| Compound | Symmetry | Functional | Remark | Result | measured |
|---|---|---|---|---|---|
| tetragonal DyBiO₂Cl₂ | P4mm, tetragonal | HSE06 hybrid DFT | 4f levels left out | calculated smallest valence-to-conduction band separation at the same k-point 4.11 eV | - |
| orthorhombic LuWB₄ | Pbam, orthorhombic | HSE06 hybrid DFT | - | calculated smallest valence-to-conduction band separation at the same k-point 0.58 eV; theoretical density 10.86 g/cm³; formation energy with respect to competing phases -52 meV atom⁻¹ | - |
| cubic magnesium iron hydride | Fm3̄m, cubic | HSE06 hybrid DFT | - | calculated smallest valence-to-conduction band separation at the same k-point 4.26 eV | - |
| rhombohedral AlRhO₃ | R3c, rhombohedral | HSE06 hybrid DFT | - | calculated smallest valence-to-conduction band separation at the same k-point 3.74 eV; calculated band gap in the presence of spin-orbit coupling 3.59 eV; theoretical density 6.25 g/cm³; formation energy with respect to competing phases 45 meV atom⁻¹ | - |
| ZnGa4ON4 | Imm2 | HSE06 hybrid DFT | - | calculated smallest valence-to-conduction band separation at the same k-point 1.78 eV; calculated band gap in the presence of spin-orbit coupling 1.71 eV; theoretical density 5.98 g/cm³; formation energy with respect to competing phases 58 meV atom⁻¹ | - |
| orthorhombic NaAl(CN₂)₂ | Pnnm, orthorhombic | B3LYP | - | calculated smallest valence-to-conduction band separation at the same k-point 5.53 eV; theoretical density 2.43 g/cm³; formation energy with respect to competing phases 55 meV atom⁻¹ | - |
| triclinic Pb₇Bi₄Te₁₃ | P1̄, triclinic | HSE06 hybrid DFT | - | calculated smallest valence-to-conduction band separation at the same k-point 1.03 eV | - |
| orthorhombic AgInGa₂As₂S₂ | Pmm2, orthorhombic | HSE06 hybrid DFT | - | calculated smallest valence-to-conduction band separation at the same k-point 0.93 eV; calculated band gap in the presence of spin-orbit coupling 0.91 eV; theoretical density 5.02 g/cm³; formation energy with respect to competing phases 31 meV atom⁻¹ | - |
| tetragonal germanium dioxide | - | HSE06 hybrid DFT | - | calculated smallest valence-to-conduction band separation at the same k-point 3.74 eV | optical gap = 5.35 eV (rutile, direct-allowed transition) |
| Co3RhSn3Ge3Te6 | R-3 | HSE06 hybrid DFT | - | calculated smallest valence-to-conduction band separation at the same k-point 0.96 eV | - |
| rhombohedral AlSiSe | R3̄m, rhombohedral | HSE06 hybrid DFT | - | calculated smallest valence-to-conduction band separation at the same k-point 2.35 eV; calculated band gap in the presence of spin-orbit coupling 1.75 eV | - |
| pyrite-type ZnSe2 | Pa-3 | HSE06 hybrid DFT | - | calculated smallest valence-to-conduction band separation at the same k-point 1.93 eV | - |
| orthorhombic KBiTi₂O₆ | Pma2, orthorhombic | HSE06 hybrid DFT | - | calculated smallest valence-to-conduction band separation at the same k-point 4.07 eV | K0.5Bi0.5TiO3 (alloy, P4mm): optical gap = 3.01 eV (ceramic, direct, (αhν)^2 plot, UV-visible Tauc plot) |
| tetragonal Pb₂TiO₄ | P4₂/mbc, tetragonal | HSE06 hybrid DFT | - | calculated smallest valence-to-conduction band separation at the same k-point 2.86 eV; calculated band gap in the presence of spin-orbit coupling 2.64 eV; theoretical density 7.67 g/cm³; formation energy with respect to competing phases 12 meV atom⁻¹ | - |
| hexagonal germanium monosulfide | P6₃mc, hexagonal | HSEsol | - | calculated smallest valence-to-conduction band separation at the same k-point 2.95 eV; calculated band gap in the presence of spin-orbit coupling 2.53 eV; theoretical density 3.06 g/cm³; formation energy with respect to competing phases 122 meV atom⁻¹ | GeS (Pnma): smallest direct gap = 1.7 eV (single crystal, 20 K, photoreflectance); GeS (amorphous): density = 3.31 g/cm³ (red-brown form, specific gravity); GeS (orthorhombic layered, Pnma): band gap = 1.69 eV (80 K, optical absorption) |
| hexagonal thallium bismuth selenide | P6₃/mmc, hexagonal | HSE06 hybrid DFT | - | calculated smallest valence-to-conduction band separation at the same k-point 0.70 eV | - |